DFT results

With PBE, we obtain for NbWO₄ (P2₁/c, monoclinic) a length of lattice vector a of 5.027 angstrom, a unit-cell parameter b of 5.066 angstrom, a unit-cell parameter c of 5.056 angstrom, a crystallographic density D_x of 8.791 g/cc, a mean nearest-neighbor separation of 2.035 angstrom and an angle β between the conventional lattice vectors a and c of 91.19 °.
Calculations on SrCaC2O6 (Pmc21) (+0.75% biaxial strain in the (001) plane) with r²SCAN yield a calculated minimum vertical band gap of 5.497 eV.
With PBEsol, we obtain for IrRh₂Co₉ (P6̄2m, hexagonal) (+2.25% (0001) biaxial strain) a net magnetic moment μ of 1.40 μB/atom.
Calculations on B2 AlPd (+1.6% strain along [110], no Poisson relaxation) with PBEsol yield a frequency of the lowest Γ-point optical mode (negative values denote imaginary frequencies) of 218.8 cm⁻¹.
Calculations on Ti₂NbVN₄ (Pmmm, orthorhombic) (-2% (001) biaxial strain) with r²SCAN yield a volume per atom of 9.4 Å^3/atom.
With PBE, we obtain for YScGaN₃ (P3m1, trigonal) a reciprocal of the direction-averaged inverse hole effective mass of 0.657 m_e.
With PBEsol, we obtain for Ba2SnTe4 (I4/mmm) a formation energy from the elements of -0.89 eV/atom.
With LDA, we obtain for CdGa₅P₄ (R3m, rhombohedral) a crystallographic density D_x of 4.693 g/cc, a mean nearest-neighbor separation of 2.345 angstrom, a length of lattice vector a of 3.768 angstrom, a unit-cell parameter c of 50.51 angstrom and a ⟨d⟩ from the Cd site to its 4 NNs of 2.708 angstrom.
Calculations on NaRu₃Si₂ (P6/mmm, hexagonal) with SCAN (remark: doubtful: it includes the strain energy of another functional's geometry) yield a formation energy from the elements of -0.07 eV/atom.
Calculations on L11 CoPt with LDA yield a net magnetic moment μ of 1.06 μB/atom. When CoPt (CuAu type, P4/mmm) is measured, the saturation moment per atom is 1 μB (0 K, ordered state).
Calculations on Pt₃NiGeSi₃ (Pm, monoclinic) with r²SCAN (remark: doubtful: it includes the strain energy of another functional's geometry) yield a formation energy from the elements of -0.57 eV/atom.
Calculations on rhombohedral CsGeBr3 (R3m) (+1.5% shear strain between [0001] and [11-20]) with HSE06@PBE yield a calculated E_gap of 0.96 eV.
With GFN1-xTB (tight binding), we obtain for NbSi₅C₃Ge₃ (P3m1, trigonal) a density of states within about 0.4 eV of the Fermi energy of 0.537 states/eV per atom.
With PET-MAD-S 1.6 (machine-learned potential), we obtain for Sn₂Cd₃Se₄Te (I4mm, tetragonal) a formation energy from the elements of -0.50 eV/atom.
Calculations on VSi (Amm2, orthorhombic) (+1% [001] uniaxial strain) with PBEsol yield a volume per atom of 12.8 Å^3/atom.
With PET-OMat-S (machine-learned potential), we obtain for anatase (titanium(IV) oxide) (+2% (001) biaxial strain) a volume per atom of 11.9 Å^3/atom. In the lab, unstrained TiO2 (I41/amd) shows a volume of 12.01 Å³/atom (diffraction).
Calculations on LaTeCl (P4/nmm, tetragonal) (-1.2% [110] uniaxial strain) with PET-OMat-S (machine-learned potential) yield a frequency of the lowest Γ-point optical mode (negative values denote imaginary frequencies) of 56.86 cm⁻¹.
Calculations on Sr₃MgCoO₆ (R3̄c, rhombohedral) ((0001)-layered antiferromagnetic order) with PBEsol yield a crystallographic density D_x of 5.291 g/cc and a mean nearest-neighbor separation of 2.084 angstrom.
Calculations on Nb₄MnS₈ (P6₃/mmc, hexagonal) with HSEsol (remark: not the ground state) yield a largest single-site spin moment (m_max) of 3.908 μ_B. Measurements on Mn0.25NbS2 (alloy) find an ordered moment of 3.4 μB (for Mn, 4.2 K).
Calculations on Dy₂Fe₃Pd₉P₇ (Pm, monoclinic) with PBE yield a volume per atom of 15.2 Å^3/atom.
With PBEsol, we obtain for L12 NbRu₃ (7.5 GPa) a length of lattice vector a of 3.817 angstrom, a crystallographic density D_x of 11.83 g/cc, a mean nearest-neighbor separation of 2.699 angstrom, a shortest bond length from Ru to its first coordination sphere of 2.699 angstrom, a d_max from Ru to its first coordination shell of 2.699 angstrom and a (V − V_0)/V_0 of -2.395 %.
With PBEsol, we obtain for Ta₃NbC₄ (I4/mmm, tetragonal) a volume per atom of 11.0 Å^3/atom.
With r²SCAN, we obtain for NiAs-type chromium monoantimonide (+2% [112̄0] uniaxial strain) a net magnetic moment μ of 1.54 μB/atom.
With PBE, we obtain for Ir₂Al₉ (P2₁/c, monoclinic) (-3.6% [001] uniaxial strain) a length of lattice vector a of 6.438 angstrom, a unit-cell parameter b of 6.522 angstrom, a unit-cell parameter c of 8.449 angstrom, a crystallographic density D_x of 5.894 g/cc, a mean nearest-neighbor separation of 2.525 angstrom and a shortest bond length from Ir to its first coordination sphere of 2.453 angstrom. As measured, Ir2Al9 (P21/c) has a = 6.378 Å (X-ray diffraction, on the paper's own axes).
Calculations on Mo₃Fe₃GaGe (Pm, monoclinic) with r²SCAN yield a density of states within about 0.2 eV of the Fermi energy of 0.493 states/eV per atom, a near-E_F spin polarization of -6.49 % and a largest single-site spin moment (m_max) of 2.652 μ_B.
Calculations on Nb3Fe2Ga6 (Pmmn) with PBE yield a net magnetic moment μ of 0.00 μB/atom.
With TPSS, we obtain for a 2D sheet of zinc thioindate (ZnIn₂S₄) (remark: doubtful) a work function of 6.43 eV.
Calculations on Zn₅Se₂Te₃ (I4̄m2, tetragonal) with PBE yield a m_e* of 0.08 m_e.
With PBEsol, we obtain for CSi₂N₄ (P2₁/m, monoclinic) (-1% [010] uniaxial strain) a volume per atom of 8.9 Å^3/atom.
Calculations on Sn₃Si₅ (Cmm2, orthorhombic) (same cell size and shape as Ge₃Si₅) with LDA yield a density of states within about 0.2 eV of the Fermi energy of 0.059 states/eV per atom.
Calculations on hafnium(III) nitride (HfN) (Fm3̄m, cubic) (same cell size and shape as InN) with PBE (remark: without LO-TO splitting) yield a highest optical phonon frequency at Γ of 387 cm⁻¹.
With PBEsol, we obtain for Ga₅PAs₄ (R3m, rhombohedral) a m_e* of 0.04 m_e.